Simulation summary

| Formula | Space group | Case | Functional | Remark | Aggregate compressional wave velocity V$_P$ [km s⁻¹] | v$_t$ (polycrystal) [km s⁻¹] | Debye temperature Θ$_D$ from the average sound velocity [K] | experimental value |
|---|---|---|---|---|---|---|---|---|
| rock-salt lead(II) sulfide | Fm$\bar{3}$m | at a pressure of 4 GPa | PBE | - | 3.824 | 2.078 | 235.1 | PbS (Fm-3m) at ambient pressure: longitudinal speed of sound 3.65 km/s (from the elastic moduli and density), transverse speed of sound 1900 m/s (300 K, ultrasonic pulse-echo); PbS (cubic, Fm-3m) at ambient pressure: Debye temperature 227 K (single crystal) |
| cubic NiSi$_2$ (nickel disilicide) | Fm$\bar{3}$m | - | SevenNet-l3i5 (machine-learned potential) | - | 6.120 | 1.901 | 271.5 | - |
| SnSi7 | P-43m | on the lattice of Si7Ge | LDA | - | 7.555 | 4.199 | 514.6 | - |
| cubic Sr$_2$OsGeO$_6$ | Fm$\bar{3}$m | - | MACE-MPA-0 (machine-learned potential) | - | 6.007 | 3.277 | 472.2 | - |
| cubic Na$_2$CdSi | F$\bar{4}$3m | - | PBE | - | 3.786 | 2.012 | 242.1 | - |
| cubic Zr$_4$CN$_3$ | Pm$\bar{3}$m | at a pressure of 7.5 GPa | PET-MAD-S 1.6 (machine-learned potential) | - | 7.970 | 4.679 | 675.2 | - |
| Ga3PAs2 | Imm2 | - | LDA | - | 5.344 | 3.122 | 371.7 | - |
| rock-salt GeSe | Fm-3m | - | LDA | - | 4.869 | 2.998 | 356.8 | - |
| cubic Ru$_2$FeV | Fm$\bar{3}$m | keeping the Ru$_2$FeSn lattice | PET-OMat-S (machine-learned potential) | - | 5.467 | 2.843 | 383.2 | - |
| cubic LaIn$_3$ | Pm$\bar{3}$m | - | PET-OMat-S (machine-learned potential) | - | 3.340 | 1.857 | 203.8 | Debye temperature 170 K (AuCu3 type, calorimetric, fit to heat capacity over 7-300 K) |
| cubic IrIn$_6$Sn$_2$O$_8$ | Fm$\bar{3}$m | - | SevenNet-0 (machine-learned potential) | - | 4.102 | 1.657 | 218.6 | - |
| Heusler Co$_2$MnGa | - | - | MACE-MPA-0 (machine-learned potential) | - | 5.890 | 3.313 | 481.6 | Debye temperature 360 K (L21 full Heusler, single crystal, calorimetric, specific heat) |
| zinc-blende hafnium mononitride | - | - | PBEsol | - | 5.417 | 2.816 | 386.1 | HfN (B1, Fm-3m): Debye temperature 421 K (calorimetric, computed per mole of metal atoms, not per mole of all atoms, low-temperature specific heat) |
| rock-salt tin(II) telluride | - | - | PET-OMAD-S (machine-learned potential) | - | 3.312 | 1.812 | 191.5 | longitudinal speed of sound 3005 m/s, transverse speed of sound 1750 m/s (ultrasonic pulse echo), Debye temperature 140 K (cubic) |
| cubic YIn$_3$N$_4$ | Pm$\bar{3}$m | - | LDA | - | 6.409 | 3.736 | 526.2 | - |
| W | Im-3m | - | GFN1-xTB (tight binding) | - | 5.133 | 2.807 | 361.8 | longitudinal speed of sound 5180 m/s (298 K, annealed), transverse speed of sound 2890 m/s (298 K, annealed), Debye temperature 400 K (compiled low-temperature limit) |
| cubic YB$_6$ (yttrium hexaboride) | Pm$\bar{3}$m | - | SevenNet-l3i5 (machine-learned potential) | - | 8.037 | 3.613 | 565.9 | Debye temperature 706 K (CaB6-type cubic, single crystal, calorimetric, low-temperature specific heat) |
| LuTbCr4 | F-43m | - | SevenNet-0 (machine-learned potential) | - | 3.742 | 1.817 | 237.7 | - |
| zinc-blende SiGe | F-43m | - | LDA | - | 6.383 | 3.804 | 454.9 | - |
| ThIr2 | Fd-3m | - | MACE-MPA-0 (machine-learned potential) | - | 3.905 | 1.607 | 202.7 | Debye temperature 230 K (calorimetric, T³ term of the low-temperature heat capacity) |
| cubic FeSi (iron monosilicide) | P2$_1$3 | keeping the OsSi lattice | PET-OMat-S (machine-learned potential) | - | 4.487 | 3.402 | 452.9 | unstrained FeSi (P213): Debye temperature 690 K (from elastic constants, ultrasonic elastic constants) |
| cubic ZrN (zirconium mononitride) | Fm$\bar{3}$m | keeping the TiN lattice | MACE-MPA-0 (machine-learned potential) | - | 10.24 | 4.825 | 762.7 | unstrained ZrN (B1, Fm-3m): Debye temperature 515 K (calorimetric, computed per mole of metal atoms, not per mole of all atoms, low-temperature specific heat) |
| cubic BaTaO$_3$ | Pm$\bar{3}$m | - | PET-MAD-S 1.6 (machine-learned potential) | - | 5.895 | 3.346 | 463.5 | - |
| cubic CaMgGe | F$\bar{4}$3m | - | SevenNet-0 (machine-learned potential) | - | 4.915 | 2.744 | 306.4 | - |
| half-Heusler MgCuBi | - | - | SevenNet-0 (machine-learned potential) | - | 3.301 | 1.485 | 176.8 | - |
| Al | Fm-3m | - | EAM (force field) | - | 6.594 | 3.303 | 432.3 | longitudinal speed of sound 6.42 km/s (approximate), transverse speed of sound 3.04 km/s (298 K), Debye temperature 385 K (calorimetric) |
| rock-salt titanium monoboride | Fm$\bar{3}$m | - | MACE-MPA-0 (machine-learned potential) | - | 8.691 | 4.833 | 712.5 | TiB (Pnma): Debye temperature 662 K (calorimetric, traces of TiB2, low-temperature specific heat) |
| zinc-blende ZnS | - | - | Stillinger-Weber (force field) | - | 5.136 | 2.309 | 286.8 | longitudinal speed of sound 5.31 km/s (sphalerite, mean value for mineral), transverse speed of sound 2.776 km/s (295 K, Voigt-Reuss-Hill average of measured elastic constants), Debye temperature 315 K (zincblende) |
| KZn₂Ga | #216 | - | PBEsol | doubtful: the cell is unstable against strain in DFT | 2.863 | 1.216 | 150.0 | - |
| cubic AuIn$_5$S$_8$ | F$\bar{4}$3m | - | PBE | - | 4.154 | 1.916 | 222.8 | - |
| NaCl-type tin monoselenide | - | - | AM05 | - | 3.950 | 2.284 | 253.4 | SnSe (Pnma): transverse speed of sound 1250 m/s (ultrasonic pulse echo); SnSe (phase not stated): Debye temperature 210 K (80 K); SnSe (α, Pnma): longitudinal speed of sound 2717 m/s, or 2.717 km/s |
| antifluorite magnesium germanide | - | - | PBEsol | - | 5.982 | 3.760 | 443.7 | Debye temperature 492 K (from elastic constants measured by sound velocities at 80-300 K) |